First-principles data

DFT (PBEsol) gives Ba3BPO3 in P6_3/mmc (+2% equibiaxial strain in (0001)) an average volume per atom of 22.1 Å3/atom. Experiment gives unstrained Ba3BPO3 (P63/mmc) a volume of 22.13 Å³/atom (diffraction).
MACE-MPA-0 (machine-learned potential) predicts that Mn3Cd3O8 in C2/m (-0.75% [010] uniaxial strain) has an average volume per atom of 12.8 Å3/atom.
r2SCAN meta-GGA predicts that defect chalcopyrite ZnGa2Se4 (+2% equibiaxial strain in (001)) has an average volume per atom of 24.6 Å3/atom.
PET-OMat-S (machine-learned potential) gives Ga3O4 in Fd-3m an average volume per atom of 11.4 Å3/atom.
PW91 gives CsLi3S2 in P-3m1 (+2% biaxial strain in the (0001) plane) an average volume per atom of 34.4 Å3/atom.
DFT (PBE) predicts that Y3InN4 in C2/m has an average volume per atom of 14.4 Å3/atom.
DFT (PBEsol) predicts that A15 Cr3Pt (initialized in the P42/mmc phase) has an average volume per atom of 12.3 Å3/atom. Experimentally, it has a volume of 13.08 Å³/atom (diffraction).
DFT (PBE) gives hexagonal La2O2S in P-3m1 an average volume per atom of 19.9 Å3/atom. Measurements on it find a volume of 19.70 Å³/atom (diffraction).
DFT (PBE) gives Hf2Ti2CN3 in R3m (-1% equibiaxial strain in (0001)) an average volume per atom of 10.8 Å3/atom.
PBE+D3(BJ) gives TiPtS4 in P2/m an average volume per atom of 18.2 Å3/atom.
PBEsol+D3(BJ) predicts that purple plague (AuAl2) in Fm-3m has an average volume per atom of 17.6 Å3/atom. Measurements on it find a volume of 18.00 Å³/atom (diffraction).
MACE-MPA-0 (machine-learned potential) gives ScYO3 in R32 an average volume per atom of 13.4 Å3/atom.
PBE+U predicts that LiNiAlF6 in P321 has an average volume per atom of 10.4 Å3/atom.
DFT (PBE) gives rock-salt ScN in Fm-3m (+1% biaxial strain in the (001) plane) an average volume per atom of 11.7 Å3/atom. As measured, unstrained ScN (Fm-3m) has a volume of 11.39 Å³/atom (diffraction).
DFT (PBE) predicts that NiFe in C2/m has an average volume per atom of 11.4 Å3/atom. When NiFe (P4/mmm) is measured, the volume is 11.49 Å³/atom (diffraction).
DFT (PBEsol) predicts that Cd5SeTe4 in I4/mmm (at 1 GPa) has an average volume per atom of 25.7 Å3/atom.
DFT (PBEsol) predicts that La2Ag17 in R-3m has an average volume per atom of 19.1 Å3/atom.
MACE-MPA-0 (machine-learned potential) predicts that La2Ni8GaCu in P-6m2 has an average volume per atom of 14.8 Å3/atom.
DFT (PBE) predicts that Cu6GeGa in Pmm2 has an average volume per atom of 12.9 Å3/atom.
DFT-LDA gives TiMoS4 in P-6m2 (-0.75% uniaxial strain along [1-100]) an average volume per atom of 17.2 Å3/atom.
PW91 gives Al3P2As in P3m1 (-2.4% biaxial strain in the (0001) plane) an average volume per atom of 20.9 Å3/atom.
SevenNet-l3i5+D3(BJ) (machine-learned potential) gives La2CH2 in I-4m2 (4 GPa) an average volume per atom of 22.6 Å3/atom.
DFT-LDA predicts that Ge2SSe in Pmc21 has an average volume per atom of 20.4 Å3/atom.
DFT (PBEsol) gives β-HgS in F-43m an average volume per atom of 25.5 Å3/atom. Experimentally, it has a volume of 25.05 Å³/atom (diffraction).